First-principles data

DFT (r2SCAN) run on H12Li5Pt2 in R-3m finished: mean atomic volume = 9.2 Å^3/atom
r²SCAN+rVV10 with independent particles and HSE06's gap run on AcAlF6 in R-3m, gap: HSE06, wavelength: 150, thickness: 500 finished: IPA optical dielectric constant = 2.34
hybrid DFT (HSE06) run on In3LiP4Zn in P-4m2 finished: calculated minimum direct energy gap = 1.48 eV
hybrid DFT (HSE06) run on BH5Na2 in Pmc21 finished: calculated band gap = 5.35 eV
hybrid DFT (HSE06) run on LiInGeSe4 in I-4 finished: calculated minimum direct energy gap = 2.86 eV
DFT (r2SCAN) run on FeSbSe in P21/c finished: shear modulus G = 94 GPa, Young's modulus = 222 GPa
HSEsol run on AsAu2K in I41/amd finished: magnetic moment = 0.00 μB per atom
PBE with spin-orbit coupling, by independent particles and with the shift to HSE06's gap, where absorption reaches 1 per μm run on Hg4S3Se in Pm, gap: HSE06, wavelength: 589, thickness: 500 (remark: by direct transitions alone, 0.63 eV above the indirect gap) finished: threshold energy hν for an absorption coefficient of 1 per μm including the spin-orbit interaction = 2.76 eV
hybrid DFT (HSE06) run on BiOsSe in P21/c finished: calculated band gap = 1.20 eV
r²SCAN+U run on AlBaFeO4 in P63 finished: theoretical density = 4.29 g/cm³, ΔE vs. competing phases = 38 meV atom⁻¹
DFT (r2SCAN) run on matlockite-type ClFSr in P4/nmm finished: theoretical density = 3.98 g/cm³, ΔE vs. competing phases = -57 meV atom⁻¹, cohesive energy (E_coh) = 4.91 eV atom⁻¹
hybrid DFT (HSE06) run on N2TiZn in Pna21 finished: formation energy = -0.97 eV atom⁻¹
DFT (r2SCAN) run on BrCsF6 in R-3 finished: formation energy = -1.59 eV atom⁻¹
r²SCAN+U run on FeO in P321 finished: mean atomic volume = 10.2 Å^3/atom; vs experiment: FeO (R-3m): volume = 10.04 Å³/atom (12 K, diffraction)
r²SCAN+rVV10 run on C7Cs2N10 in P1 finished: theoretical density = 2.82 g/cm³, cohesive energy (E_coh) = 5.56 eV atom⁻¹
r²SCAN+rVV10 run on KOH·H2O in Pmm2 finished: formation energy = -1.29 eV atom⁻¹; vs experiment: KOH(H2O) (phase not stated): formation enthalpy = -1.298 eV/atom (298 K)
DFT (r2SCAN) run on BaCaHg4P4 in I-4m2 finished: bulk modulus B0 = 34 GPa
hybrid DFT (HSE06) run on FH2O2Y in P21/m finished: calculated band gap = 6.54 eV
r²SCAN, at 0 K, by one route run on Fe2NaO4Rb in P21 finished: spontaneous polarization = 1.0 μC cm⁻²
DFT (r2SCAN) run on In11Sr3 in Immm finished: mean atomic volume = 28.4 Å^3/atom; vs experiment: volume = 28.10 Å³/atom (170 K, diffraction)
r²SCAN+rVV10 run on Cl3H3O in R3m finished: magnetic moment = 0.00 μB per atom
r²SCAN+rVV10 run on BaK2Mo2O8 in R-3m finished: calculated band gap = 4.86 eV
DFT (PBEsol) run on BaIn2O4 in P21/m finished: calculated band gap = 2.30 eV; vs experiment: BaIn2O4 (monoclinic, P21/c): band gap = 2.8 eV (powder, diffuse reflectance)
r²SCANh run on Al3GaP4 in P63mc finished: formation energy = -0.70 eV atom⁻¹
DFT (r2SCAN) run on B2MgO4 in I-4 finished: calculated minimum direct energy gap = 7.76 eV
DFT (r2SCAN) run on CuBe3GaTe5 in P1 finished: formation energy = -0.40 eV atom⁻¹
DFT (r2SCAN) run on CFe3Nb3 in Fd-3m finished: formation energy = -0.26 eV atom⁻¹
DFT (r2SCAN) run on LuMg2O6Ru in P1 finished: maximum atomic magnetic moment μ_max = 1.58 μ_B, magnetic polarization J = 0.00 T, energy advantage of parallel spin alignment over the best alternative arrangement = -16.8 meV per magnetic atom
DFT (r2SCAN) run on Co9Ga3Ge2Nb5 in I-4m2 finished: theoretical density = 8.81 g/cm³, ΔE vs. competing phases = 54 meV atom⁻¹, cohesive energy (E_coh) = 5.11 eV atom⁻¹, total density of states (TDOS) at EF = 0.11 per eV per atom
r²SCAN+rVV10 run on Br3CaK in Pnma finished: theoretical density = 3.27 g/cm³, ΔE vs. competing phases = 9 meV atom⁻¹, cohesive energy (E_coh) = 3.71 eV atom⁻¹
hybrid DFT (HSE06) run on F4MgNa2 in Pbam finished: calculated minimum direct energy gap = 8.84 eV
DFT (r2SCAN) run on K2PtF6 in P-3m1 finished: shear modulus G = 16 GPa, Young's modulus = 42 GPa